Computed values

We ran r2SCAN meta-GGA on BaPbGe2O6 (Fm-3m) (on the lattice of SrPbGe2O6) and found that its Poisson's ratio (Hill average) is 0.240, its longitudinal speed of sound in a polycrystal is 6.869 km/s, its transverse speed of sound in a polycrystal is 4.015 km/s and its elastic Debye temperature is 592.2 K.
We ran DFT (PBEsol) on Mg2Hg3Zn2Se7 (R3m, #160) and found that its volume is 26.3 Å³/atom.
We ran HSE12s on ZrV2N (P4/nmm, #129) and found that its lowest optical phonon at the zone centre (negative if imaginary) is -63.28 cm⁻¹.
When Sc2SeTe2 (R-3m, #166) (+2.4% equibiaxial strain in (0001), other strain components zero) is calculated with DFT-LDA, the energy relative to the unstrained cell is 8.817 meV/atom and the mean in-plane stress, positive in tension is 2.362 GPa.
When La2Ir5PtCd (Cm, #8) (at 20 GPa) is calculated with BEEF-vdW, the calculated band gap is 0.00 eV.
We ran PET-OMAD-S (machine-learned potential) on Zr2SiGe3 (C2, #5) and found that its volume is 17.3 Å³/atom.
When LiAlS2 (I-42d, #122) is calculated with PET-OMat-S (machine-learned potential), the bulk modulus is 46 GPa.
Measurements on ZnTe (P63mc) find a band gap of 2.3 eV (nanostructure, micro-photoluminescence of single nanowires at room temperature). We ran DFT (PBEsol) on hexagonal ZnTe (P63mc, #186) and found that its calculated band gap is 1.31 eV.
When Ti3Nb2C4 (C2/m, #12) ((010) plane strained biaxially by -2.4%) is calculated with WC, the calculated band gap is 0.00 eV.
We ran TASK on C12O12Ru4S4 (I-43m, #217) and found that its calculated band gap is 3.19 eV.
When scheelite-type YVO4 ((100) plane strained biaxially by -1.2%) is calculated with r2SCAN meta-GGA (remark: doubtful), the mean electron mass is 3.22 m_e.
When C6H18Cr2N12 (R-3) (at 2 GPa) is calculated with r²SCAN+rVV10, the net moment is 0.16 μB/atom.